Computed values

Lu1 Na1 O8 Si2 Sr2 (space group P2$_1$/c)
functional: r²SCAN
magnetic moment: 0.00 Bohr magnetons per atom

Cu1 K1 O2 (space group I4$_1$/amd)
functional: r²SCAN+U
V/N: 19.4 Å^3/atom
experiment: Cu1 K1 O2 (Cmcm): volume = 17.39 Å³/atom (diffraction)

B1 Co1 Fe1 (space group Fmmm), (100) surface plane
functional: r²SCAN
surface energy σ: 2.82 J/m^2

Ba1 Ra1 (space group Cmcm)
functional: r²SCAN
V/N: 70.3 Å^3/atom

B4 Mg3 O1 (space group P-3m1)
functional: r²SCAN
mass per unit volume: 2.89 g/cm^3
E$_{compound}$ − E$_{competing}$ phases: 22 meV atom⁻¹
crystal binding energy relative to isolated atoms: 4.95 eV atom⁻¹
density of states at the Fermi level: 0.19 per eV per atom

K1 O2 Sm1 (space group P6$_3$/mmc)
functional: PBEsol, harmonic
PBEsol frequency of the lowest zone-center optical mode (imaginary given as negative): 40 1/cm
GGA-PBEsol frequency of the top Gamma-point phonon excluding the LO shift: 465 1/cm
lowest cell-doubling zone-boundary phonon frequency from PBEsol (imaginary frequencies given as negative): 27 1/cm
largest imaginary phonon frequency from PBEsol (shown as negative, 0 if none): 0 1/cm
ω$_{max}$ (PBEsol phonons): 499 1/cm
mean vibrational frequency calculated with the PBEsol functional: 240 1/cm

P2O5 (space group Fdd2), temperature: 300, grain: 20
functional: Boltzmann equation in PET-MAD, on a structure that the potential relaxed and DFT didn't
direction-averaged κ$_L$ for 20 nm grains at 300 K from the phonon BTE with an MLIP: 2.11 W m⁻¹ K⁻¹

Nd2 Te3 (space group Pnma)
functional: r²SCAN+rVV10
mass per unit volume: 6.86 g/cm^3
E$_{compound}$ − E$_{competing}$ phases: -66 meV atom⁻¹
experiment: density = 7 g/cm³ (orthorhombic, 298 K)

CsCl-type Mg$_{0.5}$Hg$_{0.5}$, spin-orbit: if heavy
functional: Ziman's formula (on r²SCAN's electron-phonon coupling, with PBEsol's spin-orbit correction)
temperature coefficient of the phonon-limited resistivity at 300 K (r2SCAN, with any spin-orbit correction): 0.341 % per K

Hf6 Mg1 N8 (space group Fm-3m)
functional: r²SCAN
energy width ΔE of the transparent range above the lowest plasmon resonance: 0.78 eV
width of the energy window where the principal components of Re ε differ in sign: 0.00 eV
C*: 27
L*: 35
a* (redness/greenness): -2
b*: -27

Sb2 Se1 Sr4 (space group Pbam)
functional: G0W0 with spin-orbit coupling
calculated band gap: 1.24 eV

Ba2 Cr1 Nb1 O6 (space group Fm-3m)
functional: a learned potential, at 300 K with vibrations, on a structure that the potential relaxed and DFT didn't
finite-temperature volume V at 300 K (MLIP, vibrations included): 13.00 Å^3/atom

Be3 Se2 Te1 (space group P3$_1$), (11-24) surface plane
functional: r²SCAN+rVV10
surface energy σ: 0.63 J/m^2

Cu2 Ga1 Pd5 (space group Pbam)
functional: r²SCAN
V/N: 14.0 Å^3/atom

Al1 Ta4 Te4 (space group Pbam)
functional: r²SCAN, from the Fermi surface
mean free-carrier plasma frequency ω$_{pl}$: 1.50 eV

Ag1 Ba2 P1 (space group R-3m)
functional: r²SCAN+rVV10
ΔE$_f$: -0.76 eV atom⁻¹

ordered GaTe$_{0.5}$Se$_{0.5}$ (space group R3m)
functional: vdW-DF3-opt2
V/N: 27.7 Å^3/atom

Ca1 Li2 O4 (space group C2/m)
functional: r²SCAN+rVV10
mass per unit volume: 2.76 g/cm^3
E$_{compound}$ − E$_{competing}$ phases: 49 meV atom⁻¹
crystal binding energy relative to isolated atoms: 4.21 eV atom⁻¹

Ag2GeTeSe2 (space group Cmc21)
functional: r²SCAN
shear modulus G: 13 GPa
Young's modulus of elasticity: 37 GPa

Cs3BiTe3 (space group Pnma), (001) surface
functional: r²SCAN+rVV10
surface energy σ: 0.25 J/m^2

C3 N5 Nb4 Zr4 (space group P4mm)
functional: r²SCAN
mass per unit volume: 7.50 g/cm^3
E$_{compound}$ − E$_{competing}$ phases: 42 meV atom⁻¹
crystal binding energy relative to isolated atoms: 7.29 eV atom⁻¹
density of states at the Fermi level: 0.35 per eV per atom

P3 Pa1 Sr2 (space group C2/m)
functional: r²SCAN+rVV10
V/N: 26.6 Å^3/atom

In1 O3 Ta1 (space group R3m)
functional: r²SCAN
magnetic moment: 0.00 Bohr magnetons per atom

Al3 Ge2 Mn1 Os2 (space group P4/mmm)
functional: r²SCAN
max. atomic moment: 2.69 Bohr magnetons
volume magnetization μ$_{0M}$: 0.00 T
unsigned degree of spin polarisation at E$_F$: 0.00 %
energy change from FM to the most stable non-FM ordering: -66 meV per magnetic atom